{"compound": "Ta2Zn2O7", "space_group": "Fd-3m, no. 227", "method": "HSE06", "theoretical band gap [eV]": 3.46}
{"compound": "Pb2K2Ge2O7", "space_group": "P-3, no. 147", "method": "HSE06", "theoretical band gap [eV]": 4.22}
{"compound": "BaY2O4 (barium yttrium oxide)", "space_group": "Pnma, no. 62", "method": "HSE06", "theoretical band gap [eV]": 4.86}
{"compound": "Cr4GaSe8", "space_group": "F-43m, no. 216", "method": "HSE06", "theoretical band gap [eV]": 0.00}
{"compound": "ZnGa2GeN4", "space_group": "I-42m", "method": "HSE06", "theoretical band gap [eV]": 3.04, "measured": "ZnGa2GeN4 (alloy, P63mc): band gap 3.02 eV"}
{"compound": "V3ScO9", "space_group": "P21/m, no. 11", "method": "HSE06", "theoretical band gap [eV]": 1.92}
{"compound": "wurtzite MgSe", "space_group": "P63mc", "method": "G0W0 with spin-orbit coupling", "theoretical band gap [eV]": 4.46, "measured": "MgSe (zinc blende, F-43m): band gap 4.05 eV (300 K)"}
{"compound": "ReV8Bi7O32", "space_group": "P1, no. 1", "method": "HSEsol", "theoretical band gap [eV]": 1.84}
{"compound": "Sr2GaTaO6", "space_group": "I4/m", "method": "r2SCAN", "theoretical band gap [eV]": 4.61}
{"compound": "Mg15CaGe8Si8N32", "space_group": "P1, no. 1", "method": "r2SCANh", "theoretical band gap [eV]": 3.79}
{"compound": "Sm4PdCu3", "space_group": "Pmm2", "method": "r2SCAN", "remark": "4f levels left out", "theoretical band gap [eV]": 0.00}
{"compound": "pyrochlore lutetium stannate", "method": "DD-r2SCANH with spin-orbit coupling", "theoretical band gap [eV]": 5.51}
{"compound": "Y2SbS", "space_group": "Pnma", "method": "PBEsol", "theoretical band gap [eV]": 0.00}
{"compound": "Sc6O", "space_group": "P-31m, no. 162", "method": "r2SCAN", "theoretical band gap [eV]": 0.00}
{"compound": "Mn2ScB2", "space_group": "I4/mmm, no. 139", "method": "r2SCAN", "theoretical band gap [eV]": 0.00}
{"compound": "Rh5Sc2Te", "space_group": "Pbam, no. 55", "method": "r2SCAN", "theoretical band gap [eV]": 0.00}